First-principles data

DFT (r2SCAN) predicts that rhombohedral TlSiP (R3m, rhombohedral) (remark: without LO-TO splitting) has a top optical phonon of 466 cm-1. optB88-vdW gives triclinic AgAuN4Te2 (P-1, triclinic) (uniaxial strain ∥ [010]: +1.5%) (remark: without LO-TO splitting) a top optical phonon of 2303 cm-1. PET-OMat-S (machine-learned potential) gives orthorhombic Hg3ZnS4 (Amm2, orthorhombic) (P = 2 GPa) (remark: without LO-TO splitting) a top optical phonon of 300 cm-1. DFT (LDA) predicts that tetragonal H4NBr (uniaxial strain ∥ [100]: +1.5%) (remark: without LO-TO splitting) has a top optical phonon of 3060 cm-1. Experimentally, unstrained H4NBr (phase II, disordered cubic (CsCl type), P-43m) has a highest zone-centre phonon of 3135 cm⁻¹ (single crystal, 300 K, F2 N-H stretch (nu3), highest Raman-active fundamental, Raman scattering). DFT (LDA) gives černýite (copper cadmium tin sulfide) (P = 1.5 GPa) (remark: without LO-TO splitting) a top optical phonon of 353 cm-1. SevenNet-l3i5 (machine-learned potential) gives trigonal magnesium orthogermanate (P-3m1, trigonal) (remark: without LO-TO splitting) a top optical phonon of 749 cm-1. In experiments on Mg2GeO4 (Fd-3m), the highest zone-centre phonon is 777 cm⁻¹ (powder, Raman). DFT (r2SCAN) predicts that tetragonal SrHg2Al2 (I4/mmm, tetragonal) (remark: without LO-TO splitting) has a top optical phonon of 227 cm-1. DFT-PBEsol gives tetragonal VPd2Zn (P4/mmm, tetragonal) (remark: without LO-TO splitting) a top optical phonon of 275 cm-1. PET-MAD-S 1.6+D3(BJ) (machine-learned potential) gives hexagonal Rb2CdZnAs2 (P-6m2, hexagonal) (remark: without LO-TO splitting) a top optical phonon of 231 cm-1. DFT-PBEsol gives perovskite KZnF3 (Pm-3m) (at 15 GPa) (remark: without LO-TO splitting) a top optical phonon of 569 cm-1. In the lab, KZnF3 (Pm-3m) shows a highest zone-centre phonon of 408 cm⁻¹ (at room temperature, by infrared reflectivity, on a single crystal). DFT-PBEsol predicts that orthorhombic In4BSb5 (Imm2, orthorhombic) (under biaxial strain of -0.5% in the (001) plane) (remark: without LO-TO splitting) has a top optical phonon of 525 cm-1. PET-MAD-S 1.6 (machine-learned potential) predicts that MgSn5 (P-62m) (+0.75% uniaxial strain along [0001]) (remark: without LO-TO splitting) has a top optical phonon of 151 cm-1. DFT-PBEsol predicts that hexagonal Nb5CN4 (P-6m2, hexagonal) (remark: without LO-TO splitting) has a top optical phonon of 687 cm-1. DFT-PBEsol gives orthorhombic InGa6P7 (Imm2, orthorhombic) (+2.4% (001) biaxial strain, out-of-plane dimension fixed) (remark: without LO-TO splitting) a top optical phonon of 359 cm-1. DFT-PBEsol predicts that orthorhombic silica (Ama2, orthorhombic) (remark: without LO-TO splitting) has a top optical phonon of 1193 cm-1. In experiments on SiO2 (P42/mnm), the highest zone-centre phonon is 966.2 cm⁻¹ (Raman). hybrid DFT (HSE06) predicts that trigonal PbSiC (P-3m1, trigonal) (remark: without LO-TO splitting) has a top optical phonon of 1439 cm-1. DFT-PBEsol predicts that monoclinic TaPt5 (C2/m, monoclinic) (under biaxial strain of -3% in the (001) plane) (remark: without LO-TO splitting) has a top optical phonon of 200 cm-1. DFT-PBEsol gives tetragonal Sr2Ag2SeTeF2 (P4mm, tetragonal) (remark: without LO-TO splitting) a top optical phonon of 268 cm-1. PET-MAD-S 1.6 (machine-learned potential) predicts that tetragonal zirconium germanate (I41/amd, tetragonal) (remark: without LO-TO splitting) has a top optical phonon of 901 cm-1. As measured, ZrGeO4 (I41/a) has a highest zone-centre phonon of 802 cm⁻¹ (powder, Raman spectroscopy). LC-ωPBE predicts that tetragonal RbK2ReO4 (I-4, tetragonal) (remark: without LO-TO splitting) has a top optical phonon of 911 cm-1. DFT-PBEsol gives hexagonal AuIrO2 (P63/mmc, hexagonal) (lattice parameters set to AuAlO2 values) (remark: doubtful: two programs disagree under PBEsol; without LO-TO splitting) a top optical phonon of 761 cm-1. r2SCAN+D4 gives rock-salt SrO (Fm-3m) (remark: without LO-TO splitting) a top optical phonon of 217 cm-1. In experiments on it, the highest zone-centre phonon is 224.2 cm⁻¹ (TO mode). DFT-PBEsol gives orthorhombic W5Pt (Cmmm, orthorhombic) (remark: without LO-TO splitting) a top optical phonon of 203 cm-1. DFT (r2SCAN) gives triclinic Li2ScTlS2Se2 (P1, triclinic) (uniaxial strain ∥ [010]: -0.75%) (remark: without LO-TO splitting) a top optical phonon of 356 cm-1. DFT-PBEsol gives ZnSiAs2 (Pna21) (remark: without LO-TO splitting) a top optical phonon of 401 cm-1. SevenNet-l3i5 (machine-learned potential) gives Nb2TiSiC4 (P3m1) (+2.4% uniaxial strain along [11-20], other dimensions held) (remark: without LO-TO splitting) a top optical phonon of 762 cm-1. MACE-MPA-0 (machine-learned potential) gives tetragonal V2SiO5 (I41/amd, tetragonal) (uniaxial strain ∥ [001]: -4.5%) (remark: without LO-TO splitting) a top optical phonon of 901 cm-1. DFT (r2SCAN) predicts that trigonal Mn2Co (P-3m1, trigonal) (remark: doubtful; without LO-TO splitting) has a top optical phonon of 316 cm-1. PET-MAD-S 1.6 (machine-learned potential) predicts that triclinic Ge4RuP4 (P1, triclinic) (remark: without LO-TO splitting) has a top optical phonon of 381 cm-1. DFT (r2SCAN) gives monoclinic MgZnHg4Se4Te2 (Cm, monoclinic) (P = 2 GPa) (remark: without LO-TO splitting) a top optical phonon of 284 cm-1. Tersoff (force field) gives ZnO (F-43m) (+1.2% uniaxial strain along [001]) (remark: without LO-TO splitting) a top optical phonon of 701 cm-1. Experimentally, unstrained ZnO (P63mc) has a highest zone-centre phonon of 551.7 cm⁻¹ (single crystal, 10 K, inelastic neutron scattering). DFT (r2SCAN) predicts that trigonal Pb2SiGe3 (P3m1, trigonal) (remark: without LO-TO splitting) has a top optical phonon of 307 cm-1.